Stillinger-Weber (force field) gives Zn2Cd2S3Se (space group #156) a volume of 23.0 Å³/atom.

r2SCAN+rVV10 predicts that Cu on the Ni site (Cu_Ni) in NiRhP (space group #129) (1 out of 8) (remark: doubtful) has a density of states within about 0.4 eV of the Fermi level of 0.221 states/eV per atom.

GGA-PBEsol gives a (100) slab of CaKClBr2 (space group #63) (thickness t = 8.4 Å) an ionization energy of 6.00 eV.

PET-OMat-S (machine-learned potential) predicts that Pd on the Cu site (Pd_Cu) in SnHgCu2Te4 (space group #121) (1 out of 8) has a substitution energy of 0.01 eV.

TM gives Ga on the Pt site (Ga_Pt) (next to 6 Pt, 3 Rh and 3 Ru) in PtRhRu3 (space group #156) (Ga doping level: 16.7%) a density of states within about 0.4 eV of the Fermi level of 1.041 states/eV per atom.

GGA-PBEsol gives Re on the Zr site (Re_Zr) in reidite (ZrSiO4) (1 out of 8) a net spin moment of the cell of 1 μB and a largest spin moment on one atom of 0.604 μB.

r2SCAN meta-GGA predicts that a (110) slab of PtCoFe2B2 (space group #42) (thickness t = 5.5 Å) has a work function of 4.42 eV.

HSE06 hybrid DFT gives a (10-10) slab of Co2CdF6 (space group #162) (thickness t = 4.5 Å) a surface energy of 0.73 J/m2.

MGGAC gives a (001) slab of NiSi (thickness of about 8 Å, with substitution of the outermost Ni by Pt) a calculated band gap of 0.00 eV.

r2SCAN meta-GGA gives F on the Cl site (F_Cl) (2-fold site) in PuK2Cl6 (space group #12) (1 out of 24) a calculated widest gap near the Fermi level of 1.127 eV and a calculated gap between filled and empty levels of 1.127 eV.

In the lab, NbB (Cmcm) shows a work function of 3.61 eV (298 K). r2SCAN+D3(BJ)-ATM predicts that a (100) slab of CrB-type NbB (thickness t = 4.9 Å) has a work function of 3.90 eV.

r2SCAN meta-GGA predicts that Mo2As3P (space group P1) has a mean distance from As to its nearest neighbour of 2.353 Å.

DFT-LDA predicts that a (010) slab of Al3B2P4As (space group #8) (thickness t = 3.6 Å) has an electron affinity of 4.08 eV.

GGA-PBEsol predicts that Zn5Sc6Si (space group #65) has a density of states within about 0.4 eV of the Fermi level of 0.726 states/eV per atom, a shear modulus (Hill average) of 47.03 GPa, a Young's modulus (Hill average) of 119.5 GPa, a Poisson's ratio (Hill average) of 0.271, a longitudinal speed of sound in a polycrystal of 5.543 km/s and a transverse speed of sound in a polycrystal of 3.108 km/s.

PBEsol+DMFT gives the (10-11) surface of IrCo (space group P-3m1) (8.8 Å film) a largest lasting moment of a d shell in the paramagnet of 1.659 μB, a largest instantaneous moment of a d shell of 1.900 μB and a mass enhancement of the quasiparticles of 2.870.

HSE06 hybrid DFT predicts that a (010) slab of Zn2Cd2MgS5 (space group #44) (thickness t = 7.9 Å) has a calculated band gap of 3.08 eV.

r2SCAN+rVV10 gives a (001) slab of Ba3SiO (space group #62) (thickness t = 14.8 Å) an ionization energy of 1.82 eV.

r2SCAN meta-GGA gives SrBa4Te5 (space group #69) a lattice constant a of 7.002 Å, a lattice constant b of 7.007 Å and a lattice constant c of 34.95 Å.

HSE06 hybrid DFT gives the (001) surface of LaPbO2Cl (space group P21/m) (15.8 Å film) a mean distance to the nearest neighbour of 2.449 Å, a distance between the film's outermost nuclei of 14.42 Å and a shortest distance between two atoms of 2.252 Å.

PET-OMAD-S (machine-learned potential) gives GaBa2Se (space group #63) a shear modulus (Hill average) of 14.51 GPa, a Young's modulus (Hill average) of 37.34 GPa, a Poisson's ratio (Hill average) of 0.287, a longitudinal speed of sound in a polycrystal of 3.136 km/s, a transverse speed of sound in a polycrystal of 1.715 km/s and an elastic Debye temperature of 173.0 K.

r2SCAN meta-GGA predicts that Sc2InAl2N5 (space group Imm2) has a calculated widest gap near the Fermi level of 1.794 eV and a calculated gap between filled and empty levels of 1.794 eV.

r2SCAN meta-GGA gives a (110) slab of Al2FeSc (space group #123) (thickness t = 6.2 Å) (remark: doubtful) a spin polarisation near the Fermi level of -11.03 %.

MS0 predicts that Sn2Ni4LuLa3 (space group #38) (remark: doubtful: it includes the strain energy of another functional's geometry) has an energy of formation of -0.52 eV/atom.

In the lab, PtZrSi (Pnma) shows a volume of 16.17 Å³/atom (295 K, diffraction). GGA-PBEsol gives PtZrSi (space group #186) a volume of 16.8 Å³/atom.